Simulation summary

cubic BaSrScTiO6 (space group F-43m) was studied in HSE06 hybrid DFT, where its electronic density of states near the Fermi level (within about 0.4 eV) equals 0.454 states/eV per atom, its Hill shear modulus equals 87.13 GPa, its E_VRH equals 220.5 GPa, its highest Gamma-point phonon wavenumber of the calculated cell equals 773.1 1/cm, its isotropic Poisson ratio (VRH) equals 0.266 and its longitudinal acoustic velocity (polycrystalline average) equals 7.228 km s⁻¹.
The neutral barium self-interstitial (Ba_i) in trigonal Ba3ScRu2O9 (space group P-3m1) (cell size N_atoms = 30) was studied in GGA-PBEsol (remark: doubtful), where its electronic density of states near the Fermi level (within about 0.4 eV) equals 0.416 states/eV per atom, its total magnetic moment per cell equals 0.000 μ_B and its maximum site-projected spin moment equals 0.887 μ_B.
Within PET-OMat-S (machine-learned potential), monoclinic Sc2V2AsP3O16 (space group Cm) is found to have a Hill shear modulus of 57.09 GPa, an E_VRH of 141.7 GPa, a highest Gamma-point phonon wavenumber of the calculated cell of 1088 1/cm, an alloy formation enthalpy from the C2/m parent compounds ScVP2O8 and ScVAs2O8 of 6.029 meV atom⁻¹, an isotropic Poisson ratio (VRH) of 0.241 and a longitudinal acoustic velocity (polycrystalline average) of 6.855 km s⁻¹.
Chlorine replacing selenium (Cl_Se) (next to 2 Ga and 2 In) in rhombohedral In3Ga3Se8 (space group R-3m) (1/16 substitution) was studied in GGA-PBEsol, where its substitution energy equals -0.22 eV.
a (0001)-oriented rhombohedral Zr3NO surface (space group R-3) (15.6 Å slab) was studied in HISS (remark: doubtful: it includes the strain energy of another functional's geometry), where its surface energy equals 1.89 J/m2.
A (010) film of CdNiF4 (about 10 Å thick ({110} on the underlying tetragonal axes), with Cl for the outermost F) was studied in PBEsol+DMFT, where its highest long-lived on-site d-electron moment in the paramagnetic (PM) phase equals 1.936 μ_B and its max. instantaneous d moment equals 1.953 μ_B.
Within GGA-PBEsol, antimony replacing selenium (Sb_Se) (site 5 of 8) in trigonal Pt5Se8Te2 (space group P3m1) (1/24 substitution) is found to have an electronic density of states near the Fermi level (within about 0.4 eV) of 0.312 states/eV per atom.
cubic Fe4Co8In3Ga (space group Pm-3m) was studied in PBEsol+DMFT, where its theoretical bandgap equals 0.00 eV.
Within GGA-PBEsol, orthorhombic KRb3Ge2I8 (space group Amm2) (remark: doubtful: it relaxed to a cell whose proportions differ from the given one's by over 8%) is found to have an average volume per atom of 43.2 Å³ per atom.
Experimentally, Cu2MnSiS4 (Pmn21) has an ordered moment of 4.1 μB (for Mn, give or take 0.1, at 2 K, by neutron diffraction, on a powder). orthorhombic Cu2MnSiS4 (space group Pmn21) was studied in PBE0-1/3, where its theoretical widest gap in the density of states around EF equals 4.058 eV, its theoretical occupied-unoccupied gap equals 4.058 eV and its maximum site-projected spin moment equals 4.526 μ_B.
Within r2SCAN meta-GGA, aluminum replacing silicon (Al_Si) in orthorhombic Cu2SiSSe2 (space group Cmc21) (1/6 substitution) is found to have a substitution energy of -1.39 eV.
Within BEEF-vdW, a neutral vacant palladium site (Va_Pd) (site 4 of 4) in trigonal Pd13Tl9 (space group P-3m1) (44-atom host supercell, Tl-rich regime) (remark: doubtful: it includes the strain energy of another functional's geometry) is found to have an E_form of -0.06 eV.
CdHgTe2 (space group Pm) was studied in MS0, where its theoretical occupied-unoccupied gap equals 0.000 eV.
Within HSE06 hybrid DFT, a (11-20)-oriented film of SrRh2Zn (~11 Å thick, indexed on the ordered crystal's axes, outermost Rh replaced by Ir) is found to have a theoretical bandgap of 0.00 eV.
Substitutional lead (Pb_Al) in tetragonal Al (space group I4/mmm) (1/36 substitution) was studied in TPSS, where its electronic density of states near the Fermi level (within about 0.4 eV) equals 0.390 states/eV per atom.
Within GGA-PBEsol, monoclinic SnGe3Si (space group Cm) (remark: doubtful: it relaxed to a cell whose proportions differ from the given one's by over 8%) is found to have an electronic density of states near the Fermi level (within about 0.4 eV) of 0.080 states/eV per atom.
Sn3Si5CGe7 (space group Cm) was studied in TM, where its electronic density of states near the Fermi level (within about 0.4 eV) equals 0.108 states/eV per atom.
Ca7CuPt2O12 (space group C2) was studied in Hartree-Fock, where its maximum site-projected spin moment equals 0.927 μ_B.
The neutral lithium self-interstitial (Li_i) in triclinic Li2TlMnBr6 (space group P-1) (vs. pure elements, 30 atoms/cell) was studied in GGA-PBEsol, where its E_form equals -2.28 eV.
a (11-20)-oriented rhombohedral ScInSe2 surface (space group R-3m) (9.6 Å slab) was studied in r2SCAN meta-GGA, where its E_vac − E_CBM equals 3.61 eV.
Within PET-OMAD-S (machine-learned potential), hexagonal BaMg6Ag3Au (space group P-6m2) is found to have a θD^el of 234.8 K.
Within PET-OMat-S (machine-learned potential), hexagonal Zr4GeC2As (space group P-6m2) (remark: without LO-TO splitting) is found to have a highest optical phonon frequency at Γ of 516 1/cm.
Measurements on In2Te (phase not stated) find a density of 6.47 g/cm³. monoclinic In2Te (space group C2/m) was studied in GGA-PBEsol, where its a-axis lattice constant equals 13.11 angstrom, its b-axis lattice constant equals 4.367 angstrom, its length of lattice vector c equals 6.502 angstrom, its ρ equals 6.707 g/cm³, its average nearest-neighbour interatomic distance equals 3.057 angstrom and its β (conventional cell) equals 108.2 °.
Indium replacing tin (In_Sn) (6-fold site) in hexagonal LaRh6Sn4 (space group P-6m2) (25% In substitution) was studied in DFT-LDA, where its electronic density of states near the Fermi level (within about 0.4 eV) equals 0.574 states/eV per atom.